Computed values

| Crystal | Symmetry | System | measured | Theory | Remark | Result |
|---|---|---|---|---|---|---|
| Al₆PdZn | Pmmm, #47 | Au substitutional on Pd, 25% Au substitution | - | r2SCAN | - | density of electronic states g(E) within roughly 0.4 eV on either side of the Fermi level 0.320 states/eV per atom |
| In₆N₅P | P3m1, #156 | neutral N monovacancy (site 4 of 5), supercell size: 36 atoms | - | PBEsol | - | density of electronic states g(E) within roughly 0.4 eV on either side of the Fermi level 0.132 states/eV per atom |
| InS₂Ta | P6̄m2, #187 | (112̄0)-oriented surface, film 4.9 angstroms in thickness | - | PBEsol | - | density of electronic states g(E) within roughly 0.2 eV on either side of the Fermi level 0.481 states/eV per atom |
| BrMoTe₄ | P1̄, #2 | ultrathin sheet, 1L | - | r2SCAN+D3(BJ) | - | cleavage energy 0.33 J m-2 |
| ordered Al₀.₇₅In₀.₂₅Sb | P4̄3m, #215 | - | - | PBE | - | average volume per atom 31.5 Å³ per atom |
| orthorhombic zinc silicon nitride | Pna2₁, #33 | - | - | HSE06@PBE | - | calculated bandgap energy 4.97 eV |
| CdHfRe2Fe2 | Pm | - | - | r2SCAN | - | net magnetization 0.67 μB per atom |
| Ni₂RuSi₆ | P3̄m1, #164 | (101̄0)-oriented surface, film 10.0 angstroms in thickness | - | BLYP | - | work function 4.34 eV |
| orthorhombic tridymite (silicon(IV) oxide) | C222₁, #20 | - | SiO2 (P42/mnm): optical gap 8.75 eV (single crystal, 290 K, optical absorption threshold) | TPSS | - | calculated lowest direct band-gap energy E_dir 5.925 eV |
| chalcopyrite silver gallium disulfide | - | (110)-oriented surface, film 6.0 angstroms in thickness | - | r2SCAN | - | average nearest-neighbor distance ⟨dNN⟩ 2.283 angstrom; separation of the film's two opposite outermost atomic planes 4.867 angstrom; minimum distance between any two atoms 2.160 angstrom |
| ordered PbS₀.₇₅Se₀.₂₅ | I4/mmm, #139 | - | - | PBE | - | calculated max. energy gap near EF 0.418 eV; calculated energy of the lowest unoccupied state relative to the highest occupied state 0.418 eV |
| Zr2S3O | Pmc21 | - | - | SevenNet-l3i5 (machine-learned potential) | - | formation energy from the elements -1.85 eV/atom |
| ordered Ga₀.₈Al₀.₂As | Cm, #8 | neutral Ga monovacancy (site 4 of 4), supercell size: 30 atoms | - | PBE | - | average outward breathing displacement of the defect's nearest neighbours -0.219 angstrom; largest displacement of a host atom 0.258 angstrom |
| CeP₂Rh₂ | P4/nmm, #129 | (100)-oriented surface, film 6.2 angstroms in thickness | - | MS2 | doubtful: it includes the strain energy of another functional's geometry | γ_surf 1.41 J m-2 |
| CGe₄Si₆Sn | Cm, #8 | - | - | GFN1-xTB (tight binding) | - | Voigt–Reuss–Hill shear modulus 36.93 GPa; Hill-averaged Young's modulus 96.72 GPa; highest Γ-point phonon frequency of the simulation cell 576.4 cm⁻¹ |
| S₂ScSi₂V | P4mm, #99 | Ti substitutional on vanadium, 1 out of 4 | - | PBE | - | substitution energy -1.43 eV |
| As₂BaNi₂ | C2/m, #12 | - | - | PBE | doubtful: it includes the strain energy of another functional's geometry | formation energy from the elements -0.66 eV/atom |
| ordered Hf₀.₅Ti₀.₅O₂ | P2₁2₁2, #18 | (010)-oriented surface, film 10.1 angstroms in thickness | - | PET-OMAD-S+D3(BJ) (machine-learned potential) | - | γ_surf 1.68 J m-2 |
| ordered W₀.₅Mo₀.₅N | P3m1, #156 | (112̄0)-oriented surface, film 4.4 angstroms in thickness | - | PBE | - | work function 3.64 eV |
| MoSSe₃Sn | Cm, #8 | ultrathin sheet, 1L | - | r2SCAN+rVV10 | - | work function 5.52 eV |
| As₂MgP₄Zn₂ | P4̄2m, #111 | neutral antisite As on the Mg sublattice, vs. pure elements, 36 atoms/cell | - | r2SCAN | - | E_f 1.84 eV |
| WIr3O8 | Cmmm | As substituting for O (site 1 of 3), 1 in 16 | - | r2SCAN+rVV10 | - | density of electronic states g(E) within roughly 0.4 eV on either side of the Fermi level 0.387 states/eV per atom |
| ordered Sn₀.₁Si₀.₉ | R3m, #160 | As substitutional on Sn, 1 out of 4 | - | MACE-MPA-0 (machine-learned potential) | - | substitution energy -0.50 eV |
| HfZr3N4 | Pm-3m | - | - | PBEsol | - | density of electronic states g(E) within roughly 0.4 eV on either side of the Fermi level 0.317 states/eV per atom; Voigt–Reuss–Hill shear modulus 165.0 GPa; Hill-averaged Young's modulus 412.7 GPa; highest Γ-point phonon frequency of the simulation cell 512.8 cm⁻¹; ΔH_mix relative to ZrN (Fm3̄m) and HfN (Fm3̄m) 2.157 meV atom⁻¹; Poisson's ratio (Voigt–Reuss–Hill average) 0.251 |